Volume: theory against experiment

Li2RhF6 (P42/mnm): calculated: DFT-r2SCAN 10.67 Å³/atom; DFT-PBE 11.36 Å³/atom | measured: 10.83 Å³/atom (diffraction)
(CH7N4)2(C3H2N8) (P21): calculated: DFT-r2SCAN 8.97 Å³/atom | measured: 8.89 Å³/atom (153 K, diffraction)
NaNdP4O12 (P21/c): calculated: DFT-r2SCAN 13.11 Å³/atom | measured: 12.98 Å³/atom (diffraction)
CsLiTiF6 (Pbcn): calculated: DFT-r2SCAN 15.58 Å³/atom | measured: 15.73 Å³/atom (295 K, diffraction)